Calculated properties

DFT (r2SCAN) gives κ-carbide Fe₃AlC a density of states within about 0.2 eV of the Fermi level of 0.718 states/eV per atom, a spin polarisation near the Fermi level of -45.64 % and a largest spin moment on one atom of 2.036 μB.
DFT-LDA gives SnGeO₄ [P4̄2₁m] a hole mass (harmonic mean over directions) of 1.419 m_e.
Experiment gives LaCuOSe (P4/nmm) a hole mass of 1.6 m_e (1.7e+21 carriers per cm³, 298 K, Mg-doped, degenerate p-type, epitaxial film, free-carrier absorption). r2SCAN+D3(BJ) gives lanthanum copper oxyselenide [P4/nmm] a hole mass (harmonic mean over directions) of 0.656 m_e.
hybrid DFT (HSE06) predicts that nickel hexafluoroantimonate [P1̄] has a net moment of 0.13 μB per atom.
PET-OMat-S (machine-learned potential) predicts that cadmium mercury zinc selenide (Cd₃Hg₃Zn₂Se₈) [Cmm2] has a bulk modulus of 45 GPa.
DFT (PBE) predicts that BeCd₂Se₂Te [P3m1] (remark: without LO-TO splitting) has a top optical phonon of 496 cm⁻¹.
SevenNet-l3i5 (machine-learned potential) predicts that DyFeCo4 [P-6m2] (-0.5% biaxial strain in the (0001) plane) has a volume of 13.9 Å³ per atom.
PBE+D3(BJ) gives Sn₂Re₂S₇Se [Pm] a mean distance from the Re site to its 6 nearest neighbours of 2.408 Å.
DFT (PBEsol) gives the Mn-Fe-Co-Ni compound MnFeCo₂Ni₄ [Pmm2] ((001) plane strained biaxially by +2.25%) a net moment of 1.35 μB per atom.
DFT (r2SCAN) predicts that YNbO4 [P-4m2] (at 8 GPa) has a hole mass (harmonic mean over directions) of 1.282 m_e.
PBE+D3(BJ) predicts that Hf2Pt2SSe7 [P3m1] (-0.75% biaxial strain in the (0001) plane) has a volume of 22.0 Å³ per atom.
Experimentally, CdZnSe2 (alloy, F-43m) at ambient pressure has a band gap of 2.1 eV (experimental value quoted from Adachi's 2009 compilation). PBE0@PBE gives CdZnSe2 [P3m1] (at 2 GPa) a theoretical band gap of 2.44 eV.
DFT (r2SCAN) predicts that hafnium carbide (Hf₆C₅) [C2/m] has a density of states within about 0.4 eV of the Fermi level of 0.211 states/eV per atom.
DFT (PBEsol) gives Al₂PAs [R3m] a volume of 21.7 Å³ per atom.
DFT (PBE) gives Sn₂GeSiO₈ [Cmm2] ((001) plane strained biaxially by -1%) a theoretical band gap of 1.23 eV.
DFT (PBE) gives the Co-Ni-Cu compound CoNiCu₂ [P3m1] ((0001) plane strained biaxially by -0.8%) a density of states within about 0.2 eV of the Fermi level of 0.653 states/eV per atom, a spin polarisation near the Fermi level of -34.79 % and a largest spin moment on one atom of 1.671 μB.
WC gives hafnium niobium nitride (HfNb₂N₃) [P2/m] (10 GPa) a volume of 10.6 Å³ per atom.
SevenNet-0+D3(BJ) (machine-learned potential) gives HfGe2SiO8 [C2/m] (remark: without LO-TO splitting) a top optical phonon of 812 cm⁻¹.
PBE+U gives Mn₃NF₁₂ [Im3̄m] a lattice constant a of 7.644 Å.
DFT (PBE) gives HfNbN2 [P-6m2] a lowest optical phonon at the zone centre (negative if imaginary) of 131.4 cm⁻¹.
DFT (r2SCAN) gives BiInSb2Te6 [R3m] (remark: doubtful: it includes the strain energy of another functional's geometry) an energy of formation of -0.21 eV per atom.
PBE0@PBE gives GaBNP [P3m1] (5 GPa) a theoretical smallest direct gap of 2.055 eV.
r2SCAN+D3(BJ) predicts that demicheleite-(Cl) (bismuth sulfide chloride) (+1% biaxial (001) strain at constant perpendicular cell length) has a hole mass (harmonic mean over directions) of 0.894 m_e, an energy relative to the unstrained cell of 0.817 meV/atom and a mean in-plane stress, positive in tension of 0.651 GPa.
DFT (PBEsol) predicts that scheelite strontium tungsten oxide [I4₁/a] (remark: doubtful) has a hole mass (harmonic mean over directions) of 2.404 m_e.